Simulation summary

[HSE06] wolframite-type nickel(II) molybdate, point defect Si_{O} (next to 2 Mo and 1 Ni), 1 in 32 (remark: not the ground state; doubtful: the cell isn't fully relaxed): calculated widest gap near the Fermi level = 1.531 eV, calculated gap between filled and empty levels = 1.095 eV, net spin moment of the cell = 12 μB, largest spin moment on one atom = 1.724 μB; vs observed: undoped NiMoO4 (P2/c): band gap 1.7 eV (polycrystal, 295 K, optical reflectance edge)
[HSE06] chalcopyrite magnesium germanium diarsenide, point defect Ni_{Ge}, 1 in 8: calculated widest gap near the Fermi level = 0.709 eV, calculated gap between filled and empty levels = 0.000 eV
[r2SCANh] tetragonal indium(II) telluride (remark: doubtful): calculated widest gap near the Fermi level = 0.543 eV, calculated gap between filled and empty levels = 0.543 eV; vs observed: band gap 0.22 eV (polycrystal, optical absorption)
[HSE06] LN-type zinc metatitanate, point defect Mo_{Zn}, 1 in 8: calculated widest gap near the Fermi level = 2.204 eV, calculated gap between filled and empty levels = 1.466 eV, net spin moment of the cell = 2 μB; vs observed: undoped ZnTiO3 (R-3): band gap 3.1 eV
[DD-r2SCANH] rhombohedral Ag3TeSe3Br (R3m): calculated widest gap near the Fermi level = 1.909 eV, calculated gap between filled and empty levels = 1.909 eV
[r2SCAN] monoclinic GaAl5As4Sb2 (P2), point defect Be_{Al} (site 1 of 3), 1 in 10: calculated widest gap near the Fermi level = 1.084 eV, calculated gap between filled and empty levels = 0.000 eV
[HSE06+D3(BJ)] monoclinic ZrTe2S6 (C2/m), point defect Bi_{Te}, 1 in 6: calculated widest gap near the Fermi level = 1.417 eV, calculated gap between filled and empty levels = 0.000 eV
[LDA] rhombohedral RbTlI2 (R3m), point defect Pb_{Tl}, 1 in 7 (remark: doubtful: the moment doesn't fit the electron count, so bands are partly filled on this k-mesh): calculated widest gap near the Fermi level = 2.298 eV, calculated gap between filled and empty levels = 0.000 eV
[HSE06+D3(BJ)] γ-GaSe (R3m), Ca substituting for Ga (site 1 of 2), 1 in 14: calculated widest gap near the Fermi level = 1.184 eV, calculated gap between filled and empty levels = 0.000 eV; vs observed: undoped GaSe (R3m): band gap 2.0 eV
[DD-RSH-CAM] trigonal RbAg3Te2 (P-3m1): calculated widest gap near the Fermi level = 3.336 eV, calculated gap between filled and empty levels = 3.336 eV
[PBEsol0] ilmenite CdSnO3 (R-3): calculated widest gap near the Fermi level = 3.395 eV, calculated gap between filled and empty levels = 3.395 eV; vs observed: band gap 3.07 eV (ilmenite)
[MS0] monoclinic InAl5Sb6 (Pm), point defect V_{Sb}^0 (site 2 of 6), 24-atom cell: calculated widest gap near the Fermi level = 0.279 eV, calculated gap between filled and empty levels = 0.000 eV